Simulation summary

Q: What does HSE06@PBE give for zinc-blende hafnium carbide [F-43m] (+3% [001] uniaxial strain)?
A: The computed band gap is 0.86 eV.

Task: estimate the DFT-PBEsol result for Na4BN2Cl [P4/mmm] (remark: doubtful).
Answer: mh* (harmonic average over directions) 3.394 m_0

Task: estimate the SCAN result for CoMoSi4 [R-3m] (external pressure of 1.5 GPa).
Answer: computed band gap 0.00 eV

Q: What does PET-OMat-S (machine-learned potential) give for Co5Ge2Si3 [P4/mmm] (external pressure of 4 GPa)?
A: The average volume per atom is 11.3 Å³ per atom.

Q: What does GLLB-SC give for ZnPbS2 [P3m1]?
A: The mh* (harmonic average over directions) is 0.593 m_0.

Task: estimate the DFT-PBEsol result for Si2CGe [R3m].
Answer: density of states N(E) averaged over approximately EF ± 0.2 eV 0.136 states/eV per atom

Q: What does DFT-PBEsol give for ZnMnS2 [Cm] (ε_biax = +0.5% in the (001) plane)?
A: The magnetic moment is 0.00 μ_B/atom.

Q: What does DFT-HSE06 give for vacancy-ordered double perovskite cesium tin(IV) iodide (+2% [001] uniaxial strain)?
A: The computed band gap is 0.95 eV.

Task: estimate the DFT-PBEsol result for In3Ru [P4_2/mnm] (+1.5% [001] uniaxial strain) (remark: doubtful: the gap is so narrow that the bands may be inverted).
Answer: mh* (harmonic average over directions) 0.318 m_0

Q: What does EAM (force field) give for L12 AuPd3 (ε_biax = -1% in the (110) plane)?
A: The lowest q = 0 optical phonon frequency ν_opt (minus sign if imaginary) is 110.2 cm^-1.

Q: What does TPSS give for T-La2CuO4 [I4/mmm] (+3% biaxial strain in the (001) plane)?
A: The average volume per atom is 14.0 Å³ per atom.
When unstrained La2CuO4 (Cmce) is measured, the volume is 13.63 Å³/atom (diffraction).

Task: estimate the CHGNet 0.3.0 (machine-learned potential) result for BST50 [Fm-3m] (ε_biax = +2.4% in the (110) plane).
Answer: energy difference ΔE with respect to the unstrained lattice 13.04 meV per atom and average of the two in-plane principal stresses (tension taken as positive) 6.706 GPa

Task: estimate the DFT-PBE result for RbNaH2O2 [Pm] (+3% biaxial strain in the (001) plane).
Answer: energy difference ΔE with respect to the unstrained lattice 3.439 meV per atom and average of the two in-plane principal stresses (tension taken as positive) 1.007 GPa

Task: estimate the DFT-PBEsol result for Pb3Ti2SnO9 [Pm] (-1% biaxial strain in the (001) plane).
Answer: largest Ti–ligand distance in the first coordination shell 2.231 angstrom and relative change in the (001) interplanar spacing 0.783 %

Q: What does SevenNet-l3i5 (machine-learned potential) give for Al2PAs [R3m]?
A: The average volume per atom is 22.0 Å³ per atom.

Task: estimate the HSE06@PBE result for Sn3Sr2BaO9 [P4/mmm] (+2.4% [110] uniaxial strain).
Answer: computed lowest direct band-gap energy E_dir 3.290 eV